Task: estimate the DFT (PBEsol) result for Na$_2$PtH$_4$ in I4/mmm ((001) plane strained biaxially by +2%).
Answer: theoretical band-gap energy 2.14 eV

Q: What does DFT (PBE) give for B$_2$NP in P3m1 (at a pressure of 4.5 GPa)?
A: The theoretical band-gap energy is 0.47 eV.

Q: What does r²SCAN0 give for wurtzite zinc sulfide in P6$_3$mc?
A: The theoretical band-gap energy is 4.62 eV.
Measurements on ZnS (P63mc) find a band gap of 3.91 eV (2H, 2 K, gap at Gamma).

Q: What does hybrid DFT (HSE06) give for wurtzite cadmium sulfide?
A: The theoretical band-gap energy is 2.29 eV.
In the lab, it shows a band gap of 2.5 eV.

Q: What does rev-vdW-DF2 give for TaNbMo2 in P4/mmm?
A: The theoretical band-gap energy is 0.00 eV.

Q: What does DFT (LDA) give for titanium dichloride in Fm$\bar{3}$m?
A: The theoretical band-gap energy is 0.31 eV.

Q: What does PBE+D3 give for hcp magnesium in P6$_3$/mmc ((0001) plane strained biaxially by +0.5%)?
A: The theoretical band-gap energy is 0.00 eV.
Experimentally, unstrained Mg (hex, P63/mmc) has a band gap of 0 eV (a metal, no gap).

Task: estimate the GW (G0W0@PBE) result for Be$_2$TeSe in P$\bar{4}$m2.
Answer: theoretical band-gap energy 2.69 eV

Q: What does HSE06@PBE give for wurtzite SiGe in P63mc (-1.6% biaxial strain in the (0001) plane)?
A: The theoretical band-gap energy is 0.91 eV.
Experiment gives Si0.5Ge0.5 (alloy, amorphous) an optical gap of 1.45 eV (film, hydrogenated a-Si,Ge:H, about 50 at.% Ge, glow discharge, Tauc plot).

Q: What does DFT (r2SCAN) give for cubic K2SiF6 in Fm-3m?
A: The theoretical band-gap energy is 8.63 eV.
As measured, it has an optical gap of 9.6 eV (powder, 7.3 K, exciton peak in synchrotron VUV luminescence excitation spectrum).

Task: estimate the HSE06@PBE result for LiC in Immm (at a pressure of 2 GPa).
Answer: theoretical band-gap energy 4.57 eV

Task: estimate the LAK result for ScAlN$_2$ in R3m.
Answer: theoretical band-gap energy 3.69 eV

Q: What does DFT (PBE) give for fluorite-type cobalt disilicide in Fm$\bar{3}$m (at a pressure of 2 GPa)?
A: The theoretical band-gap energy is 0.00 eV.

Q: What does DFT (PBE) give for HfTaSi in Ima2?
A: The theoretical band-gap energy is 0.00 eV.

Q: What does DFT (PBE) give for zincblende aluminum phosphide in F$\bar{4}$3m?
A: The theoretical band-gap energy is 1.60 eV.
Experimentally, it has a band gap of 2.45 eV (300 K, indirect).

Task: estimate the DFT (PBEsol) result for antiperovskite MgCNi$_3$ ((001) plane strained biaxially by -3.6%).
Answer: theoretical band-gap energy 0.00 eV
Experiment gives unstrained MgCNi3 (Pm-3m) a band gap of 0 eV (a metal, no gap).

Task: estimate the WC result for wurtzite ZnTe in P63mc (-2.4% biaxial strain in the (0001) plane).
Answer: theoretical band-gap energy 1.22 eV
Experiment gives ZnTe (P63mc) a band gap of 2.3 eV (nanostructure, micro-photoluminescence of single nanowires at room temperature).

Q: What does HSE06@PBE give for YTlSe$_2$ in R$\bar{3}$m?
A: The theoretical band-gap energy is 1.67 eV.

Task: estimate the HSE06@PBE result for vacancy-ordered double perovskite cesium tellurium iodide.
Answer: theoretical band-gap energy 1.94 eV
In the lab, it shows an optical gap of 1.59 eV (approximate, UV-visible diffuse reflectance).

Q: What does PBE+D3 give for rocksalt calcium selenide in Fm$\bar{3}$m ((001) plane strained biaxially by -1%)?
A: The theoretical band-gap energy is 2.15 eV.
In the lab, unstrained CaSe (NaCl type, Fm-3m) shows a band gap of 3.85 eV (single crystal, 2 K, indirect, X conduction band to Gamma valence band).

Task: estimate the HSE06@PBE result for rocksalt strontium selenide.
Answer: theoretical band-gap energy 3.06 eV
Experiment gives it a band gap of 3.81 eV (NaCl structure, 2 K, indirect, X-Gamma).

Q: What does DFT (PBEsol) give for K$_2$Mg$_2$SbP in Imma?
A: The theoretical band-gap energy is 1.44 eV.

Task: estimate the GW (G0W0@PBE) result for BeCdSSe in P3m1 (-1.5% biaxial strain in the (0001) plane).
Answer: theoretical band-gap energy 1.83 eV

Task: estimate the HSE06@PBE result for ringwoodite (magnesium orthosilicate) (uniaxially strained by +1.6% along [001]).
Answer: theoretical band-gap energy 6.83 eV
Measurements on unstrained Mg2SiO4 (forsterite, olivine, Pnma) find a band gap of 8.8 eV (approximate).

Q: What does DFT (PBE) give for CaCN2 in R-3m (at 6 GPa)?
A: The theoretical band-gap energy is 3.79 eV.

Task: estimate the DFT (PBEsol) result for Cu$_3$Ni in P$\bar{6}$m2 (in the unit cell of Ru$_3$Ni).
Answer: theoretical band-gap energy 0.00 eV
Measurements on unstrained Cu0.75Ni0.25 (alloy, Fm-3m) find a band gap of 0 eV (metallic, no gap).

Task: estimate the GW (G0W0@PBE) result for zinc-blende CdTe in F-43m (+3% uniaxial strain along [001]).
Answer: theoretical band-gap energy 1.34 eV
When unstrained CdTe (F-43m) is measured, the band gap is 1.44 eV (298 K).

Q: What does hybrid DFT (HSE06) give for zinc-blende BeS in F-43m?
A: The theoretical band-gap energy is 4.13 eV.
Experimentally, it has a band gap of 5.5 eV.

Q: What does DFT (PBEsol) give for AlB3P4 in P-43m?
A: The theoretical band-gap energy is 0.81 eV.

Q: What does HSEsol give for ThCr2Si2-type BaCu$_2$S$_2$?
A: The theoretical band-gap energy is 1.26 eV.
In experiments on BaCu2S2 (phase not stated), the band gap is 2.3 eV.

Task: estimate the GW (G0W0@PBE) result for antifluorite magnesium germanide in Fm$\bar{3}$m.
Answer: theoretical band-gap energy 0.53 eV
When it is measured, the band gap is 0.54 eV (antifluorite, 298 K).

Task: estimate the DFT (LDA) result for ε-iron monosilicide in P2$_1$3 (remark: doubtful: the gap is so narrow that the bands may be crossed or inverted).
Answer: theoretical band-gap energy 0.12 eV
As measured, it has a band gap of 0.06 eV (cubic, single crystal, electrical resistivity).